Simulation summary

1. NdRuAsO [P4/nmm]: DFT (r2SCAN) bulk modulus 109 GPa
2. LaTe3 [Cmcm, no. 63], spin polarization neglected: r2SCAN+rVV10 formation energy -1.25 eV/atom
3. (0 2 1) TiO2-II surface: DFT (r2SCAN) surface energy 1.12 J/m2 [experiment: TiO2 (rutile, P42/mnm): mean surface energy 2.2 J/m² (anhydrous surface)]
4. gamma-orthorhombic B, substitutional beryllium: r2SCAN, against HSE06's band edges defect's donor level, below the conduction-band bottom 1.48 eV, defect's deepest level, from the nearer band edge 0.99 eV, dopant acceptor level above the valence-band top 1.23 eV
5. ZnBePtRh [F-43m, no. 216]: DFT (r2SCAN) magnetic moment 0.00 μB/atom
6. La2Sb [I4/mmm]: DFT (r2SCAN) (remark: the magnetic order is undecided) magnetic moment 0.29 μB/atom
7. CdMgBr4 [R-3m, no. 166], ion: Mn2+, site: Mg: a hybrid's calculation of manganese's light (HSE06 ΔSCF on r2SCAN+U's structure, scaled to measurement) energy of Mn²⁺'s emission 1.992 eV
8. Ca3Bi2O [Cmcm]: DFT (r2SCAN) volume 26.8 Å³/atom
9. Y3Te4 [C2/m, no. 12]: r2SCAN+rVV10 computed band gap 0.00 eV
10. SnC2O6 [Pa-3, no. 205]: DFT (r2SCAN) electronic permittivity by r2SCAN 2.87
11. (1 0 0) tetragonal InTe surface [I4/mcm, no. 140]: RPBE (remark: relaxed again to a volume 13% larger than its try's) adsorption energy of CO by RPBE -0.03 eV, adsorption energy of COOH by RPBE 1.05 eV, adsorption energy of CO less that of COOH by RPBE -1.08 eV
12. (11-20) Zn16PdTh2 surface [R3m, no. 160]: DFT (r2SCAN) surface energy 1.36 J/m2